Computed values

formula	symmetry	case	functional	remark	volume per atom [Å^3/atom]	measured
SiO2	C2	-1.5% uniaxial strain along [100]	GGA-PBEsol	-	17.1	unstrained SiO2 (P3221): volume = 12.54 Å³/atom (diffraction)
Zn2SiO4	I-42m	-	r²SCAN	-	12.3	Zn2SiO4 (R-3): volume = 12.46 Å³/atom (diffraction)
Na3H2At	#139	-	GGA-PBEsol	-	20.7	-
CdGaZn2Li	#119	-	HISS	doubtful: it relaxed to a cell whose proportions differ from the given one's by over 8%	19.8	-
ZrHfTiO	Immm	-	HSE	-	16.0	-
CsRbLi2Hg2S4	Cmm2	-	GGA-PBEsol	-	25.9	-
AgLi5H4At2	#21	-	HSE	-	15.7	-
Ca2MgPAs	Cmc21	-	DFT-LDA	-	23.1	-
LiH4WNS4	#82	-	r2SCAN+D3(BJ)	-	16.8	-
AgAuZnCl4	I-4	-	TM	doubtful: it relaxed to a cell whose proportions differ from the given one's by over 8%	23.4	-
rhombohedral AlBiO3	-	-	WC	-	11.1	-
Ag3Cl2At	#44	-	r²SCAN	-	29.8	-
MoTiCN	#25	-	r2SCAN+SOC	-	10.2	-
InMg4AgLa	#123	-	PET-OMAD-S (machine-learned potential)	-	24.3	-
B19 PtV	-	-0.8% axial strain in the [010] direction	MEAM (force field)	-	14.0	unstrained PtV (P4/mmm): volume = 14.08 Å³/atom (diffraction)
ordered Zr1.5Ti1.5C2	#5	-	PET-OMAD-S (machine-learned potential)	-	13.4	-